Calculated properties

Formula & Symmetry & Functional & Energy to transfer an electron from the filled bands into the 4f shell [eV] & Ln valence from DFT+Hubbard-I \\
\hline
KEuPdO3 & C2/m & the Hubbard-I limit (on PBEsol, with multiplets scaled to measurement) & 2.09 & 3 \\
europium zinc aluminum oxide (EuZnAlO$_{4}$) & R3m & the Hubbard-I limit (on PBEsol, with multiplets scaled to measurement) & 3.41 & 3 \\